Within r²SCAN, CuSF [P-1] is found to have a largest site-resolved magnetic moment of 0.46 μB, a magnetization of 0.00 T and an abs(P(EF)) of 0.00 %.
Fe(OH)F [R3m] was studied in r2SCAN+rVV10 (remark: the magnetic order is undecided), where its largest site-resolved magnetic moment equals 3.39 μB and its magnetization equals 0.00 T.
cubic Fe3Si [Pm-3n] was studied in revTPSS, where its largest site-resolved magnetic moment equals 2.19 μB, its magnetization equals 1.72 T, its abs(P(EF)) equals 10 % and its energy gain of the FM state over the most stable alternative spin configuration equals 131 meV per magnetic atom. When Fe3Si (Fm-3m) is measured, the ordered moment is 1.2 μB (for Fe) and the saturation magnetisation is 1.24 T.
monoclinic NaYTiNbO6 [P21] was studied in r2SCAN+rVV10 (remark: the magnetic order is undecided), where its largest site-resolved magnetic moment equals 0.40 μB, its magnetization equals 0.10 T, its abs(P(EF)) equals 100 % and its energy gain of the FM state over the most stable alternative spin configuration equals 1 meV per magnetic atom.